| compound | symmetry | case | theory | remark | result | measured |
|---|---|---|---|---|---|---|
| chalcopyrite AgGaSe2 | I-42d | - | r2SCAN0 | - | calculated largest energy gap near the Fermi level 2.278 eV; calculated energy of the lowest unoccupied state relative to the highest occupied state 2.278 eV | band gap = 1.83 eV |
| Cs3ZnH5 | No. 140 | Au at the Zn position (AuZn), 1-in-4 replacement | HSE06 | - | calculated largest energy gap near the Fermi level 2.952 eV; calculated energy of the lowest unoccupied state relative to the highest occupied state 0.000 eV; net spin magnetisation per cell 1 μ_B; highest spin moment of any atom 0.281 μ_B | - |
| ZrGeSiN4 | No. 24 | - | HISS | - | calculated largest energy gap near the Fermi level 4.442 eV; calculated energy of the lowest unoccupied state relative to the highest occupied state 4.442 eV | - |
| ordered AlP0.2As0.2Sb0.6 | No. 160 | - | HISS | - | calculated largest energy gap near the Fermi level 1.368 eV; calculated energy of the lowest unoccupied state relative to the highest occupied state 1.368 eV | - |
| HfSnPtSe6 | No. 8 | - | LDA | - | calculated largest energy gap near the Fermi level 0.663 eV; calculated energy of the lowest unoccupied state relative to the highest occupied state 0.663 eV | - |
| KAsSeO6 | P312 | neutral O vacancy, 27-atom cell | LDA | - | calculated largest energy gap near the Fermi level 2.285 eV; calculated energy of the lowest unoccupied state relative to the highest occupied state 2.285 eV | - |
| Ge4SeTe3 | Pm | Sb substituting for Se, 1 in 4 | SCAN | - | calculated largest energy gap near the Fermi level 0.254 eV; calculated energy of the lowest unoccupied state relative to the highest occupied state 0.000 eV | - |
| orthorhombic ZnSiN2 | - | Fe at the Si position (FeSi), 1-in-8 replacement | HSE12 | - | calculated largest energy gap near the Fermi level 2.357 eV; calculated energy of the lowest unoccupied state relative to the highest occupied state 1.301 eV; net spin magnetisation per cell 4 μ_B; highest spin moment of any atom 3.504 μ_B | - |
| Ca2MoN3 | No. 2 | - | HSE12s | - | calculated largest energy gap near the Fermi level 1.898 eV; calculated energy of the lowest unoccupied state relative to the highest occupied state 1.898 eV | - |
| TiSnS4 | No. 156 | - | r2SCAN0 | - | calculated largest energy gap near the Fermi level 2.145 eV; calculated energy of the lowest unoccupied state relative to the highest occupied state 2.145 eV | - |
| Ba2LaTaO6 | C2/m | Sc substituting for La, 1 in 4 | PBEsol | - | calculated largest energy gap near the Fermi level 3.324 eV; calculated energy of the lowest unoccupied state relative to the highest occupied state 3.324 eV | - |
| Ga2Al3N4P | No. 119 | - | HSE06 | - | calculated largest energy gap near the Fermi level 0.714 eV; calculated energy of the lowest unoccupied state relative to the highest occupied state 0.714 eV | - |
| K2AgCuTe2 | No. 187 | - | WC | - | calculated largest energy gap near the Fermi level 0.333 eV; calculated energy of the lowest unoccupied state relative to the highest occupied state 0.333 eV | - |
| FrLiWO4 | No. 82 | neutral O self-interstitial (O_i), 28-atom supercell | LAK | - | calculated largest energy gap near the Fermi level 3.413 eV; calculated energy of the lowest unoccupied state relative to the highest occupied state 1.291 eV | - |
| MgTa2N4 | Cmcm | - | HSE06 | - | calculated largest energy gap near the Fermi level 1.333 eV; calculated energy of the lowest unoccupied state relative to the highest occupied state 1.333 eV | - |
| Na2MnGeO4 | Pc | Fe substituting for Mn, 1 in 4 | PBEsol | - | calculated largest energy gap near the Fermi level 0.652 eV; calculated energy of the lowest unoccupied state relative to the highest occupied state 0.000 eV | - |
| GeAs2Te4 | No. 166 | vanadium at the Ge position, 1-in-4 replacement | evGW0@r2SCAN | doubtful | calculated largest energy gap near the Fermi level 0.203 eV | - |
| InGa5As3Sb3 | No. 25 | neutral vacancy on the As sublattice (VAs) (site 3 of 3), 24-atom supercell | HSE06 | - | calculated largest energy gap near the Fermi level 0.210 eV; calculated energy of the lowest unoccupied state relative to the highest occupied state 0.000 eV | - |
| tetradymite-type Bi2Te2Se | - | As at the Bi position (AsBi), 1-in-14 replacement | HSE06+D3(BJ) | - | calculated largest energy gap near the Fermi level 0.528 eV; calculated energy of the lowest unoccupied state relative to the highest occupied state 0.528 eV | undoped Bi2Te2Se (R-3m): band gap = 0.3 eV |
| GaAlBN3 | No. 9 | neutral vacancy on the Al sublattice (VAl), 36-atom supercell | GW (G0W0 from r2SCAN) | - | calculated largest energy gap near the Fermi level 3.029 eV | - |
| In2Al4N3P3 | No. 156 | - | ωB97X | - | calculated largest energy gap near the Fermi level 4.790 eV; calculated energy of the lowest unoccupied state relative to the highest occupied state 4.790 eV | - |
| In4GaAl2P7 | No. 44 | neutral vacancy on the Al sublattice (VAl) (site 1 of 2), 28-atom supercell | DD-r2SCANH | doubtful | calculated largest energy gap near the Fermi level 0.510 eV; net spin magnetisation per cell 0.500 μ_B; highest spin moment of any atom 0.103 μ_B | - |
| NaYP2S6 | No. 2 | neutral antisite P on the S sublattice (PS) (site 5 of 6), 40-atom supercell | DD-r2SCANH | doubtful | calculated largest energy gap near the Fermi level 2.553 eV | - |
| K2NiF4-type Sr2TiO4 | - | Na at the Ti position (NaTi), 1-in-5 replacement | r2SCAN | - | calculated largest energy gap near the Fermi level 2.883 eV; calculated energy of the lowest unoccupied state relative to the highest occupied state 0.000 eV | undoped Sr2TiO4 (K2MgF4-type layered perovskite, I4/mmm): band gap = 3.46 eV (powder, diffuse reflectance spectroscopy) |
| TiSn3S8 | R-3m | neutral S vacancy (next to 2 Sn and 1 Ti), 24-atom cell | r2SCAN | - | calculated largest energy gap near the Fermi level 0.271 eV; calculated energy of the lowest unoccupied state relative to the highest occupied state 0.271 eV | - |
| monoclinic NiWO4 | - | Fe at the Ni position (FeNi), 1-in-4 replacement | PBE0-1/3 | doubtful | calculated largest energy gap near the Fermi level 2.879 eV | undoped NiWO4 (monoclinic wolframite, P2/c): band gap = 3.0 eV (powder, 300 K, optical absorption) |
| LaTlI | - | Ra substituting for La in a sheet, 1 in 8 | HISS | doubtful | calculated largest energy gap near the Fermi level 0.501 eV; net spin magnetisation per cell 0.500 μ_B; highest spin moment of any atom 0.037 μ_B | - |
| In2GaAl3Sb6 | No. 1 | neutral vacancy on the Al sublattice (VAl) (site 3 of 3), 36-atom supercell | PBEsol | - | calculated largest energy gap near the Fermi level 0.332 eV; calculated energy of the lowest unoccupied state relative to the highest occupied state 0.000 eV | - |
| LiSbS2 | R-3 | Zn substituting for Li, 8.33% Zn | vdW-DF3-opt1 | - | calculated largest energy gap near the Fermi level 1.097 eV; calculated energy of the lowest unoccupied state relative to the highest occupied state 0.000 eV | - |
| ordered Cd1.5Zn0.5SnO4 | No. 44 | Ga at the Sn position (GaSn), 1-in-4 replacement | HSE06 | - | calculated largest energy gap near the Fermi level 1.456 eV; calculated energy of the lowest unoccupied state relative to the highest occupied state 0.000 eV; net spin magnetisation per cell 1 μ_B; highest spin moment of any atom 0.185 μ_B | - |
| In2AlN3 | No. 186 | - | DD-RSH-CAM | - | calculated largest energy gap near the Fermi level 1.746 eV; calculated energy of the lowest unoccupied state relative to the highest occupied state 1.746 eV | - |
| ordered Si0.5Sn0.5 | No. 156 | - | GW (G0W0 from r2SCAN) | - | calculated largest energy gap near the Fermi level 0.760 eV; calculated energy of the lowest unoccupied state relative to the highest occupied state 0.760 eV | - |